| formula | space group | case | measured | method | remark | highest zone-center phonon frequency [cm⁻¹] |
|---|---|---|---|---|---|---|
| ZrS2 | - | sheet, +2.4% uniaxial strain in its plane, at right angles to a shortest lattice vector | - | PBEsol | without LO-TO splitting | 335 |
| tetragonal WGe2 | I4/mmm | - | - | r2SCAN | without LO-TO splitting | 274 |
| tetragonal IrNi2Cu2 | I4/mmm | - | - | PET-OMat-S (machine-learned potential) | without LO-TO splitting | 269 |
| tetragonal Sr2HfSnO6 | I4/m | - | - | PBE | without LO-TO splitting | 766 |
| fluorite-type AuAl2 | - | -0.5% uniaxial strain along [111] | - | PBEsol | without LO-TO splitting | 266 |
| hexagonal ScGa3C3 | P63/mmc | - | - | PBE | without LO-TO splitting | 675 |
| zinc-blende InP | F-43m | +2.4% shear strain between [110] and [001] | InP (F-43m): highest zone-centre phonon 304 cm⁻¹ (at room temperature, by Raman scattering, on a single crystal) | GFN1-xTB (tight binding) | without LO-TO splitting | 335 |
| GeBi2Te4 | - | sheet | - | PET-OMAD-S (machine-learned potential) | without LO-TO splitting | 173 |
| HgS | P3221 | on the lattice of HgSe | unstrained HgS (cinnabar, P3121): highest zone-centre phonon 347.6 cm⁻¹ (powder, Raman spectroscopy) | LDA | doubtful: it relaxed to a cell whose proportions differ from the given one's by over 8%; without LO-TO splitting | 304 |
| orthorhombic GaAlPSb | Pmm2 | - | - | PBE | without LO-TO splitting | 377 |
| GaAlSb2 | P3m1 | -1.5% biaxial strain in the (10-10) plane | - | PBEsol | without LO-TO splitting | 333 |
| hexagonal ZrWC2 | P-6m2 | - | - | PET-OMat-S (machine-learned potential) | without LO-TO splitting | 683 |